Simulation summary

We ran r²SCAN on CaAuIn3 (space group P21/m) and found that its lightness in the CIE L*a*b* color space is 84, its CIELAB red-green coordinate a* is 1, its yellowness (b*) is -1 and its CIELAB chroma C* is 2.
When La₄InBi (space group C2/c) is calculated with r²SCAN (remark: metallic, and in good metals electrons carry most of the heat), the Pugh's ratio B/G is 2.13, the longitudinal wave speed cL is 2.92 km s⁻¹, the shear wave velocity is 1.57 km s⁻¹, the Debye-averaged speed of sound is 1.75 km s⁻¹, the Debye temperature is 161 K and the minimum lattice thermal conductivity is 0.32 W/(m K).
We ran r²SCAN on La₂Cu₃Si (space group Fmmm) and found that its mean net atomic charge of La from Bader analysis is 1.49 e, its mean net atomic charge of Cu from Bader analysis is -0.66 e and its mean net atomic charge of Si from Bader analysis is -1.00 e.
When Y2W4Zn3C3 (space group C2/c) is calculated with r²SCAN, the C 2p orbital occupancy per atom is 3.2 and the C 2p-band center vs. EF (occupied states) is -5.12 eV.
When CaY₂PtO₆ (space group P2₁/c) is calculated with HSE, the theoretical electronic band gap is 4.0 eV.
We ran r²SCAN on Sc5CoAl4 (space group P4/mmm) and found that its elastic shear modulus is 46.7 GPa, its Young's modulus is 118 GPa, its Poisson's ratio ν is 0.27, its ρ_calc is 3.51 g/cm^3, its K is 83.6 GPa and its universal anisotropy factor AU is 5.4.
We ran HSE on NiSiSe (space group Pca2₁) and found that its theoretical minimum vertical gap between the valence and conduction bands is 0.85 eV and its theoretical electronic band gap Eg with SOC included is 0.34 eV.
We ran r²SCAN on Rb3Sr2NpO6 (space group C2/m) and found that its volume per atom is 19 Å³/atom.
When ZnGaPS (space group R3m) is calculated with r²SCAN, the P 3p-band center vs. VBM (occupied states) is -2.61 eV, the S 3p orbital occupancy per atom is 5.0 and the S 3p-band center vs. VBM (occupied states) is -3.32 eV.
We ran r²SCAN on YPd₄Ga₂Al (space group R-3m) and found that its unscreened Drude plasma energy is 5.84 eV, its minimum unscreened ħω_p over polarizations is 4.88 eV, its lowest plasmon frequency is 13.02 eV, its quasi-static Q_LSPR (−ε1/ε2) at 633 nm is 1.4, its solar absorptance at zero transmittance is 29 % and its T_lum (film thickness 10 nm) is 46 %.
We ran r²SCAN on HfCo₄In (space group F-43m) and found that its Hf atomic magnetic moment μ(Hf) is -0.31 μ_B and its Co atomic magnetic moment μ(Co) is 1.82 μ_B.
We ran r²SCAN on Ti₂NbSn (space group Ama2) and found that its Nb atomic magnetic moment μ(Nb) is -0.03 μ_B.
When Sc₃CuZn₃ (space group Imm2) is calculated with r²SCAN, the mean net atomic charge of Sc from Bader analysis is 1.44 e, the mean net atomic charge of Cu from Bader analysis is -0.99 e and the mean net atomic charge of Zn from Bader analysis is -1.11 e.
When CuZn3InS5 (space group P1) is calculated with r²SCAN, the stiffness matrix element C11 is 145 GPa, the stiffness matrix element C12 is 45.4 GPa, the stiffness matrix element C13 is 45.3 GPa, the stiffness matrix element C22 is 120 GPa, the stiffness matrix element C23 is 58.1 GPa and the stiffness matrix element C33 is 120 GPa.
We ran r²SCAN+U+rVV10 on Ra₂NiCl₆ (space group Fm-3m) and found that its E_above_hull is 0.0 meV/atom, its ρ_calc is 5.29 g/cm^3 and its formation energy per atom including spin-orbit coupling is -2.288 eV atom⁻¹.
We ran r²SCAN on Na₂Mn(NH₂)₄ (space group P2₁/c) and found that its largest spin magnetic moment in an atom-centered sphere is 3.97 μ_B and its min E(other magnetic orders) − min E(altermagnetic orders) is -2.5 meV per magnetic atom.
We ran r²SCAN on Sr₃CuIn₃ (space group C2/m) and found that its mean net atomic charge of Sr from Bader analysis is 1.30 e, its mean net atomic charge of Cu from Bader analysis is -0.77 e and its mean net atomic charge of In from Bader analysis is -1.05 e.
We ran r²SCAN+rVV10 on Fr₂KTmCl₆ (space group Fm-3m) and found that its E_f is -2.5 eV atom⁻¹.
We ran r²SCAN shifted to the HSE06 gap on Sr₂VN₃ (space group C2/c) and found that its theoretical optical absorption onset relative to Eg is 0.02 eV, its direct optical absorption onset E_onset at 10 μm⁻¹ is 3.14 eV, its 589 nm absorption coefficient due to k-conserving transitions is 0.00 per μm and its maximum theoretical PV efficiency for a 0.5-micrometer-thick absorber (direct absorption only) is 11.1 %.
We ran r²SCAN on monoclinic potassium chlorate (space group P2₁/m) and found that its theoretical minimum vertical gap between the valence and conduction bands is 5.95 eV. In experiments on KClO3 (P21/m), the band gap is 8.0 eV (reflection and photoemission yield spectra).
When CaPtAs (space group I41md) is calculated with r²SCAN, the lightness in the CIE L*a*b* color space is 71, the CIELAB red-green coordinate a* is -5, the yellowness (b*) is 3 and the CIELAB chroma C* is 6.
When CaPd3In2 (space group P63/mmc) is calculated with r²SCAN, the stiffness matrix element C11 is 165 GPa, the stiffness matrix element C12 is 91.0 GPa, the stiffness matrix element C13 is 59.4 GPa, the stiffness matrix element C33 is 107 GPa and the stiffness matrix element C44 is 35.6 GPa.
We ran r²SCAN on Ni₁₅GaGe₄ (space group P4/mmm) and found that its magnetic moment per atom is 0.1 Bohr magnetons per atom.
We ran r²SCAN on Sr₂Zn(BO₃)₂ (space group C2/m) and found that its effective mass of electrons is 0.49 m_e.